DFT results

At the PBE level, the (11-20) surface plane of rhombohedral ordered GaP0.5As0.5 in R3m (5.8 Å film) shows a calculated band gap E_g of 0.2 eV. Experiment gives bulk GaP0.5As0.5 (alloy, F-43m) a band gap of 2.0 eV (300 K).

According to PBEsol, a (110) film of HgMgS2 (about 11 Å thick ({100} on the underlying cubic axes)) (remark: doubtful) has a density of states N(E) averaged over approximately E_F ± 0.2 eV of 0.151 states/eV per atom.

At the PBEsol level, the (10-10) surface of WMoC2 in P-3m1 (7.6 Å film) shows a work function φ of 4.9 eV.

At the r²SCAN level, a neutral magnesium monovacancy in periclase (magnesium monoxide) (54-atom cell, Mg-rich) shows a formation energy of 9.2 eV.

According to PBE+D3(BJ), monoclinic Ta2S5 (tantalum sulfide) in C2/m has a cell volume per atom of 20 Å³ per atom.

At the PET-OMAD-S (machine-learned potential) level, the (010) surface plane of orthorhombic ordered Ga0.4Al0.6 in Immm (4.1 Å film) shows an E_surf of 0.8 J m⁻².

At the revTPSS level, orthorhombic ZnCd3SeS3 in Pmm2 (remark: doubtful: it includes the strain energy of another functional's geometry) shows an alloy formation enthalpy from the Pmm2 parent compounds Cd3ZnSe4 and Cd3ZnS4 of 1.098 meV/atom.

According to LDA, orthorhombic CoMg2Zn2O5 (cobalt magnesium zinc oxide) in Imm2 (remark: doubtful: it includes the strain energy of another functional's geometry) has an alloy formation enthalpy from the Immm parent compounds CoZn4O5 and CoMg4O5 of -4.432 meV/atom.

According to PBE, tetragonal ordered Hf2.5Zr0.5N4 in I-4 has a ΔH_f of -1.7 eV atom⁻¹.

At the PBEsol level, AlGa2BN4 in Amm2 shows a directionally averaged hole effective mass (harmonic mean) of 0.471 mₑ and a highest Gamma-point phonon wavenumber of the calculated cell of 826.6 cm^-1.

At the PBE level, the (11-20) surface plane of rhombohedral RuRh intermetallic in R-3m (4.0 Å film) shows a density of states N(E) averaged over approximately E_F ± 0.2 eV of 1.556 states/eV per atom.

According to PBE, a neutral boron monovacancy (site 1 of 3) in hP12-tungsten diboride (48-atom cell) has a density of states N(E) averaged over approximately E_F ± 0.4 eV of 0.297 states/eV per atom.

At the PBE level, Ag substituting for Pt (site 2 of 4) in TiPtSi2 in Pm (1 in 8) shows a density of states N(E) averaged over approximately E_F ± 0.4 eV of 0.577 states/eV per atom.

At the LDA level, a sheet of In2TeSe in Cm (2 layers) shows a calculated direct band gap of 0.874 eV.

At the PET-OMAD-S (machine-learned potential) level, trigonal AlIn2Sb2As in P3m1 shows a cell volume per atom of 31 Å³ per atom.

According to revPBE, a sheet of W3S5Te in Cm (2 layers) (remark: doubtful) has a CBM effective mass of 0.42 mₑ.